DFT results

Task: estimate the GGA-PBE result for EuPO4 (space group P21/c).
Answer: net spin moment 1.00 μB/atom

Task: estimate the PBE+D3 result for BaEr2CuO5 (space group Pnma) (remark: in its own antiferromagnetic order; 4f moments left out).
Answer: net spin moment 0.00 μB/atom

Q: What does vdW-DF3-opt2 give for LiCrGe2O6 (space group P21/c) (remark: in its own antiferromagnetic order)?
A: The net spin moment is 0.00 μB/atom.

Task: estimate the vdW-DF3-opt2 result for Cr2SiO4 (space group Fddd, orthorhombic) (remark: in its own antiferromagnetic order).
Answer: net spin moment 0.00 μB/atom

Q: What does rev-vdW-DF2 give for SmRh2 (space group Fd-3m, cubic) (remark: 4f moments left out)?
A: The net spin moment is 0.00 μB/atom.
When it is measured, the saturation moment per atom is 0.177 μB (cubic Laves).

Q: What does HSE06+D3 give for lacunar spinel GaNb4S8?
A: The net spin moment is 0.00 μB/atom.

Q: What does r²SCAN give for Sc5Pb3 (space group P6_3/mcm, hexagonal)?
A: The net spin moment is 0.07 μB/atom.

Q: What does rev-vdW-DF2 give for MnP-type CrAs (remark: in its own antiferromagnetic order)?
A: The net spin moment is 0.00 μB/atom.
In experiments on CrAs (zincblende, F-43m), the saturation moment per atom is 1.5 μB (film, 300 K, epitaxial on GaAs(001), field in plane, SQUID magnetometry).

Task: estimate the r²SCAN result for Lu (space group P63/mmc).
Answer: net spin moment 0.59 μB/atom

Q: What does revTPSS give for Cr2N (space group P-31m) (remark: in its own antiferromagnetic order)?
A: The net spin moment is 0.00 μB/atom.

Task: estimate the vdW-DF2 result for inverse spinel NiFe2O4 (space group Imma, orthorhombic).
Answer: net spin moment 0.28 μB/atom
In the lab, NiFe2O4 (spinel, Fd-3m) shows a saturation moment per atom of 0.343 μB.

Task: estimate the PBE+D3 result for EuGa2Se4 (space group Fddd, orthorhombic).
Answer: net spin moment 0.00 μB/atom

Q: What does r2SCAN0 give for LuCoC2 (space group Amm2, orthorhombic)?
A: The net spin moment is 0.21 μB/atom.

Q: What does rev-vdW-DF2 give for HfAu2 (space group I4/mmm)?
A: The net spin moment is 0.00 μB/atom.

Task: estimate the PBE+D3 result for CeRh3 (space group Pm-3m, cubic).
Answer: net spin moment 0.00 μB/atom

Q: What does PBE+D3 give for Fe3Al2Si4 (space group Cmcm)?
A: The net spin moment is 0.00 μB/atom.

Task: estimate the optB86b-vdW result for alpha-MnS (remark: in its own antiferromagnetic order).
Answer: net spin moment 0.00 μB/atom

Task: estimate the optB86b-vdW result for La3Ni (space group Pnma, orthorhombic).
Answer: net spin moment 0.00 μB/atom

Task: estimate the DFT-LDA result for GdPdBi (space group F-43m, cubic) (remark: in its own antiferromagnetic order).
Answer: net spin moment 0.00 μB/atom

Task: estimate the HSEsol result for pyrite-type MnSe2 (remark: in its own antiferromagnetic order).
Answer: net spin moment 0.00 μB/atom
Experiment gives MnSe2 (P-3m1) a saturation moment per atom of 1.3 μB (monolayer, film, approximate, MBE-grown on GaSe-seeded GaAs).

Task: estimate the PBE0 result for NaV2O4 (space group C2/c, monoclinic).
Answer: net spin moment 0.43 μB/atom

Q: What does revPBE give for hcp Sc (space group P63/mmc)?
A: The net spin moment is 0.43 μB/atom.

Q: What does MS2 give for 1T-TiTe2 (space group P-3m1, trigonal)?
A: The net spin moment is 0.00 μB/atom.

Q: What does rev-vdW-DF2 give for shandite-type Co3Sn2S2?
A: The net spin moment is 0.14 μB/atom.
Experimentally, Co3Sn2S2 (R-3m) has a saturation moment per atom of 0.12 μB (shandite, single crystal, 5 K, VSM hysteresis loop with fit).